Simulation summary

Within r²SCAN, LiTaO₃ (#167) (under 16 GPa) is found to have an average volume per atom of 9.8 A^3/atom. Experimentally, LiTaO3 (R3c) at ambient pressure has a volume of 10.56 Å³/atom (diffraction).
MnP-type FeAs (+3% biaxial strain parallel to (001)) was studied in PBEsol, where its average volume per atom equals 13.4 A^3/atom. As measured, unstrained FeAs (Pnma) has a volume of 13.81 Å³/atom (diffraction).